First-principles data

vdW-DF2 gives Al3Ge (aluminum germanide) (Pm-3m, cubic) (remark: without LO-TO splitting) a highest zone-center phonon of 209 cm-1.

rev-vdW-DF2 gives 1T-PtS2 (P-3m1, trigonal) a volume of 18.1 Å³/atom. In the lab, it shows a volume of 18.26 Å³/atom (diffraction).

hybrid DFT (HSE06) gives Ti2WAl9 intermetallic (Fmmm, orthorhombic) a density of states within about 0.4 eV of the Fermi level of 0.227 states/eV per atom.

PBEsol+DMFT gives Rh2Cu3 intermetallic (I4/mmm, tetragonal) a largest lasting moment of a d shell in the paramagnet of 0.264 μB, a largest instantaneous moment of a d shell of 1.230 μB and a mass enhancement of the quasiparticles of 1.306.